Simulation summary

LDA run on PAsO4 in #62, two-dimensional structure, 2-layer stack finished: calculated direct band gap = 4.175 eV
r²SCAN run on MgHg2STe2 in #156, (11-20) facet, film 8.9 angstroms in thickness finished: calculated direct band gap = 1.411 eV
r2SCAN+rVV10 run on alpha-SnO, two-dimensional structure, 2-layer stack finished: calculated direct band gap = 2.449 eV [measured: bulk SnO (P4/nmm): smallest direct gap = 2.27 eV]
PBE run on M'-YTaO4, (010) facet, film 5.4 angstroms in thickness finished: calculated direct band gap = 4.727 eV [measured: bulk YTaO4 (C2/c): band gap = 5.0 eV (transmittance)]
HSEsol run on ordered Sc0.75Al0.25N in #12, (010) facet, film 4.6 angstroms in thickness finished: calculated direct band gap = 1.238 eV
optB88-vdW run on CsI3 in Pnma, (001) surface, 10.1 Å film finished: calculated direct band gap = 1.577 eV [measured: bulk CsI3 (Pnma): band gap = 1.79 eV (single crystal)]
HSE06 run on ordered Mg0.5Cd0.5Te in #160, (11-20) facet, film 9.2 angstroms in thickness finished: calculated direct band gap = 2.746 eV
HSE06@PBE run on rock-salt PbTe in Fm-3m, (001) surface, 16.1 Å film finished: calculated direct band gap = 1.100 eV [measured: bulk PbTe (rocksalt, Fm-3m): smallest direct gap = 0.32 eV (300 K)]
PBE run on alpha-quartz GeO2, (0001) facet, film 9.6 angstroms in thickness finished: calculated direct band gap = 3.515 eV [measured: bulk GeO2 (hexagonal, quartz type, P3121): band gap = 6.6 eV]
r²SCAN run on w-AlN, (11-20) facet, film 6.3 angstroms in thickness finished: calculated direct band gap = 3.270 eV [measured: bulk AlN (2H, P63mc): band gap = 6.2 eV (direct)]
HSE06@PBE run on zinc-blende InP in #216 finished: calculated direct band gap = 1.114 eV [measured: band gap = 1.3 eV (p-type)]
LDA run on SnSO4 in Pnma, sheet, 2 layers finished: calculated direct band gap = 3.811 eV